Calculated properties

[LDA] monoclinic (P21/c) Hf0.5Zr0.5O2 with Ti on 6.25% of the cation sites, clamped to the polar phase's (001) plane at +2% biaxial strain, in its own lowest orientation, one quasi-random Hf15Zr15Ti2O64 cell (remark: not checked against measurements): theoretical energy gap (counting any defect levels) = 2.99 eV
[rev-vdW-DF2] bilayer MoSe2 (bottom)/MoSSe (top, S-Mo-Se going up) with stacking sequence AbA CaC, sites labeled bottom to top, uppercase for anions and lowercase for cations, strained to the same lattice parameter (remark: not checked against measurements): theoretical energy gap = 0.78 eV
[HSE06 on r2SCAN+rVV10 geometries] layered hexagonal (held flat) AlN with Sc on 33.3% of the cation sites, with the dopants confined to every second basal plane, stress-free, Al32Sc16N48 cell (remark: this method missed its lab check): theoretical energy gap (counting any defect levels) = 3.37 eV
[PBEsol] tetragonal (P42/nmc) Hf0.5Zr0.5O2:Ga,F with Ga at a cation-site fraction of 6.25% and F at an anion-site fraction of 3.12%, zero pressure, one Hf15Zr15Ga2O62F2 SQS (remark: not checked against measurements; the tetragonal cell is distorted, and is tetragonal only on average; the atoms moved further after the cell was relaxed, which leaves some stress): theoretical energy gap (counting any defect levels) = 4.18 eV
[HSE06 on r2SCAN+rVV10 geometries] anatase TiO2 with 1 Gd for Ti and 1 interstitial H in 8 formula units, lowest arrangement found, stress-free, space group P1 (remark: not checked against measurements; 4f levels left out): theoretical energy gap = 3.89 eV
[HSE06 on r2SCAN+rVV10 geometries] vacancy-compensated Ga-doped Pca2₁ Hf0.5Zr0.5O2, Ga on 6.25% of cation sites and vacancies on 1.56% of O sites, (001) film, +2% biaxial strain, one Hf15Zr15Ga2O63 SQS (remark: not checked against measurements): theoretical energy gap (counting any defect levels) = 5.01 eV
[HSE06 on r2SCAN+rVV10 geometries] vacancy-compensated La-doped Pca2₁ Hf0.5Zr0.5O2, La on 6.25% of cation sites and vacancies on 1.56% of O sites, Hf15Zr15La2O63 SQS supercell, one configuration, matched to the polar phase's (001) plane at -1% biaxial strain, own lowest-energy orientation (remark: not checked against measurements): theoretical energy gap (counting any defect levels) = 5.06 eV
[r2SCAN] non-polar orthorhombic HfO2 (space group Pbcn) doped with 18.8 cat.% Al and charge-balanced by oxygen vacancies on 4.69% of oxygen sites, zero pressure, one Hf26Al6O61 SQS (remark: not checked against measurements): theoretical energy gap (counting any defect levels) = 4.48 eV
[r2SCAN+rVV10] Ruddlesden–Popper Sr3Ti2O7 (remark: this method missed its lab check): theoretical energy gap = 2.35 eV [experimental value: band gap 3.44 eV (powder, 295 K, diffuse reflectance)]
[HSE06] monoclinic Hf0.5Zr0.5O2, space group P21/c, doped with manganese (3.12% of cation sites) and containing 1.56% compensating oxygen vacancies, zero pressure, one Zr16Hf15MnO63 SQS (remark: not checked against measurements): theoretical energy gap (counting any defect levels) = 4.09 eV
[HSE06 on r2SCAN+rVV10 geometries] antipolar orthorhombic (Pbca) HfO2 with Al on 12.5% of the cation sites and compensating vacancies on 3.12% of the O sites, with the dopants filling adjacent cation planes in turn, normal to the polar phase's a axis, supercell of Hf28Al4O62, σ_ij = 0 for all components (remark: not checked against measurements): theoretical energy gap (counting any defect levels) = 5.56 eV
[HSE06 on r2SCAN+rVV10 geometries] Sr-doped antipolar orthorhombic Pbca HfO2 with 3.12% Sr on the cation sites and 1.56% charge-compensating O vacancies on the O sites, Hf31SrO63 SQS supercell, one configuration, matched to the polar phase's (001) plane at -2% biaxial strain, own lowest-energy orientation (remark: not checked against measurements): theoretical energy gap (counting any defect levels) = 5.88 eV
[HSE06 on r2SCAN+rVV10 geometries] polar orthorhombic (Pca21) ZrO2 with Sr on 6.25% of the cation sites and compensating vacancies on 3.12% of the O sites, with the dopants filling adjacent cation planes in turn, normal to the polar phase's c axis, stress-free, Zr30Sr2O62 cell, lowest unconstrained path found for polarization reversal in 32 formula units: theoretical energy gap (at the transition state) = 5.22 eV
[LDA] wurtzite-type GaN with indium substituted on 8.33% of the cation sites, (0001) film, 0% biaxial strain, one Ga44In4N48 SQS (remark: the same calculation in HSE06 missed its lab check): theoretical energy gap (counting any defect levels) = 1.81 eV
[HSE06] vacancy-compensated Nd-doped Pca2₁ HfO2, Nd on 12.5% of cation sites and vacancies on 3.12% of O sites, zero pressure, one Hf28Nd4O62 SQS (remark: not checked against measurements; the polar phase is strongly distorted; 4f levels left out): theoretical energy gap (counting any defect levels) = 5.66 eV
[HSE06 on r2SCAN+rVV10 geometries] Pca2₁ ZrO2 with 12.5% Te on the cation sites, stress-free, single Zr28Te4O64 special quasirandom structure, lowest-barrier path found without constraints for polarization reversal in 32 formula units: theoretical energy gap (at the transition state) = 3.99 eV
[HSE06 on r2SCAN+rVV10 geometries] vacancy-compensated Ca-doped Pca2₁ HfO2, Ca on 3.12% of cation sites and vacancies on 1.56% of O sites, (111) epitaxial film, biaxial strain of -2%, alloy modelled by one Hf31CaO63 SQS, spatially uniform switching by oxygen transit through the metal planes, via Pbcm: theoretical energy gap (at the transition state) = 4.88 eV
[DD-PBE0 on r2SCAN+rVV10 geometries] tantalum-doped, titanium-deficient rutile TiO2 (4 Ta_Ti and 1 Ti vacancy per 16-formula-unit supercell), lowest in energy of the arrangements tried, cell shape and volume relaxed, space group F222 (remark: not checked against measurements; the rutile cell can't hold a distortion that may lower it): theoretical energy gap = 3.15 eV
[HSE06 on r2SCAN+rVV10 geometries] oxygen-substituted layered hexagonal Al0.75Sc0.25N, held flat, with O on 6.25% of anion sites and charge-compensating vacancies on 2.08% of cation sites, zero pressure, one Al35Sc12N45O3 SQS (remark: this method missed its lab check): theoretical energy gap (counting any defect levels) = 3.38 eV
[PBEsol] zinc blende GaN co-doped with 33.3% Mg and 16.7% Ta on the cation sites, zero pressure, one Ga24Mg16Ta8N48 SQS (remark: the same calculation in HSE06 missed its lab check): theoretical energy gap (counting any defect levels) = 0.87 eV
[HSE06 on r2SCAN+rVV10 geometries] charge-compensated Y/Ti co-doped polar orthorhombic Hf0.5Zr0.5O2 (Pca2_1) with Y on 6.25% and Ti on 3.12% of cation sites and vacancies on 1.56% of O sites, zero pressure, one Zr15Hf14Y2TiO63 SQS (remark: not checked against measurements): theoretical energy gap (counting any defect levels) = 4.37 eV
[r2SCAN] monoclinic Hf0.5Zr0.5O2, space group P21/c, doped with calcium (6.25% of cation sites) and containing 3.12% compensating oxygen vacancies, Hf15Zr15Ca2O62 SQS supercell, one configuration, matched to the polar phase's (111) plane at 0% biaxial strain, own lowest-energy orientation (remark: not checked against measurements; the monoclinic phase is strongly distorted): theoretical energy gap (counting any defect levels) = 4.21 eV
[PBEsol] vacancy-compensated Gd-doped Pca2₁ Hf0.5Zr0.5O2, Gd on 18.8% of cation sites and vacancies on 4.69% of O sites, zero pressure, one Hf13Zr13Gd6O61 SQS (remark: not checked against measurements; the polar phase is strongly distorted; a more distorted form of the stress-free polar phase is lower; 4f levels left out): theoretical energy gap (counting any defect levels) = 3.75 eV
[r2SCAN] C-doped m-ZrO2 (P21/c), 12.5 cat% C, zero pressure, one Zr28C4O64 SQS (remark: not checked against measurements): theoretical energy gap (counting any defect levels) = 3.24 eV
[HSE06] vacancy-compensated B-doped Pca2₁ ZrO2, B on 6.25% of cation sites and vacancies on 1.56% of O sites, zero pressure, one Zr30B2O63 SQS (remark: not checked against measurements): theoretical energy gap (counting any defect levels) = 5.31 eV
[HSE06] tetragonal (P42/nmc) HfO2 with Sc on 6.25% of the cation sites, compensating vacancies on 1.56% of the O sites and uncompensated vacancies on 3.12% of the O sites, stress-free, one quasi-random Hf30Sc2O61 cell (remark: not checked against measurements; the tetragonal cell is distorted, and is tetragonal only on average): theoretical energy gap (counting any defect levels) = 2.12 eV
[HSE06 on r2SCAN+rVV10 geometries] non-polar orthorhombic Hf0.5Zr0.5O2 (space group Pbcn) co-doped with 12.5 cat.% Lu and 12.5 cat.% Nb, zero pressure, one Hf12Zr12Lu4Nb4O64 SQS (remark: not checked against measurements): theoretical energy gap (counting any defect levels) = 5.15 eV
[HSE06] t-Hf0.5Zr0.5O2 (space group P42/nmc) co-doped with 6.25% Y and 3.12% Ce on cation sites plus 1.56% compensating V_O per O site, zero pressure, one Zr15Hf14Y2CeO63 SQS (remark: not checked against measurements): theoretical energy gap (counting any defect levels) = 4.09 eV
[HSE06 on r2SCAN+rVV10 geometries] wurtzite-type AlN with scandium substituted on 8.33% of the cation sites, (0001) film, +1% biaxial strain, one Al44Sc4N48 SQS (remark: this method missed its lab check): theoretical energy gap (counting any defect levels) = 5.27 eV
[r2SCAN] vacancy-compensated Gd-doped Pca2₁ ZrO2, Gd on 6.25% of cation sites and vacancies on 1.56% of O sites, (111) film, 0% biaxial strain, one Zr30Gd2O63 SQS (remark: not checked against measurements; 4f levels left out): theoretical energy gap (counting any defect levels) = 4.00 eV
[HSE06] HfO2:La,Mo (6.25 and 3.12 cat%, respectively) in the monoclinic P21/c phase, zero pressure, one Hf29La2MoO64 SQS (remark: not checked against measurements): theoretical energy gap (counting any defect levels) = 3.50 eV
[HSE06 on r2SCAN+rVV10 geometries] antipolar orthorhombic Pbca HfO2 with cation fractions of 12.5% lanthanum and 12.5% tantalum, zero pressure, one Hf24La4Ta4O64 SQS (remark: not checked against measurements): theoretical energy gap (counting any defect levels) = 4.79 eV